First-principles data

## tetragonal zirconium tantalum carbide (ZrTa7C8) (I4/mmm, #139), (001) plane strained biaxially by -2.4%
PBEsol results
theoretical band gap: 0.0 eV

## hafnium tin sulfide (HfSnS4), ultrathin sheet
HSE06 results
theoretical band gap: 1.2 eV

## beta-silicon nitride (P63/m, #176), P63 starting geometry
PBE0@PBE results
theoretical band gap: 6.5 eV
measured: Si3N4 (amorphous): band gap 5.0 eV (298 K)

## hexagonal tungsten mononitride (P63mc, #186), (0001) plane strained biaxially by -3.6%
PBE results
theoretical band gap: 0.0 eV

## rhombohedral bismuth, (0001) plane strained biaxially by -0.5%
LDA results
theoretical band gap: 0.0 eV
measured: unstrained Bi (R-3m): smallest direct gap 0.01 eV (0 K, L-point gap of a semimetal, indirect band overlap)

## orthorhombic ordered Cd0.5Zn0.5O (Pmc21, #26)
HSEsol results
theoretical band gap: 1.5 eV

## WMoS2Se2 (Cm)
r2SCAN+D3(BJ) results
theoretical band gap: 1.0 eV
measured: WMoS2Se2 (alloy, P63/mmc): optical gap 1.74 eV (nanostructure, UV-Vis absorbance)

## trigonal indium gallium aluminum nitride (In2GaAlN4) (P3m1, #156), (0001) plane strained biaxially by -1%
PBEsol results
theoretical band gap: 0.4 eV

## calcite-type nickel carbonate, (0001) plane strained biaxially by +0.5%
PBE results
theoretical band gap: 1.6 eV

## hexagonal intermetallic MnPtGa (P63/mmc, #194), under biaxial strain of -2.4% in the (0001) plane, other dimensions fixed
LDA results
theoretical band gap: 0.0 eV

## ilmenite-type zinc metastannate, (0001) plane strained biaxially by +2%
LDA results
theoretical band gap: 1.1 eV
measured: unstrained ZnSnO3 (R-3): optical gap 3.7 eV (at an unstated temperature, by optical absorption)

## hafnium tin sulfide (HfSn3S8), ultrathin sheet
r2SCAN results
theoretical band gap: 1.2 eV

## monoclinic SnSSe (Cm, #8), Cm ordering, 42% unlike pairs
PBEsol+D3 results
theoretical band gap: 0.6 eV
measured: SnSSe (alloy, P-3m1): band gap 1.59 eV (nanostructure, diffuse reflectance)

## triclinic silver lead fluoride (AgPbF6) (P-1, #2)
LDA results
remark: doubtful: it relaxed to a cell whose proportions differ from the given one's by over 8%
theoretical band gap: 0.0 eV

## cubic barium titanium lead oxide (Ba2TiPbO6) (Fm-3m, #225)
HSE06 results
theoretical band gap: 2.9 eV

## trigonal HfZrSSe3 (P3m1, #156)
r2SCAN results
theoretical band gap: 0.5 eV

## tetragonal B2PAs (P-4m2, #115)
HSE06 results
theoretical band gap: 1.8 eV

## zinc-blende AlP (F-43m), +2.4% biaxial strain in the (110) plane
GW (G0W0@PBE) results
theoretical band gap: 2.2 eV
measured: unstrained AlP (adamantine, F-43m): band gap 2.41 eV (300 K)

## monoclinic yttrium scandium indium nitride (Y6ScInN8) (C2/m, #12), (001) plane strained biaxially by -1%
PBE results
theoretical band gap: 0.4 eV

## orthorhombic SrCaC2O6 (Pmc21, #26), (001) plane strained biaxially by +0.75%
r2SCAN+D4 results
theoretical band gap: 5.5 eV

## hexagonal titanium tungsten nitride (TiWN2) (P-6m2, #187), pressure: 4 GPa
r2SCAN results
theoretical band gap: 0.0 eV

## Na3FeO4 (Pmn21), +0.8% biaxial strain in the (001) plane
PBE results
theoretical band gap: 0.3 eV

## tetragonal strontium orthostannate (I4/mmm, #139), with the lattice vectors of Sr2TiO4
r2SCANh results
theoretical band gap: 5.4 eV
measured: unstrained Sr2SnO4 (Cmce): optical gap 4.6 eV (roughly, at an unstated temperature, by optical absorption)

## Cu3AsS4 (Pmn21), +1.6% biaxial strain in the (001) plane, other dimensions held
r2SCAN results
remark: doubtful: the gap is so narrow that the bands may be crossed or inverted
theoretical band gap: 0.1 eV
measured: unstrained Cu3AsS4 (Pmn21): band gap 1.24 eV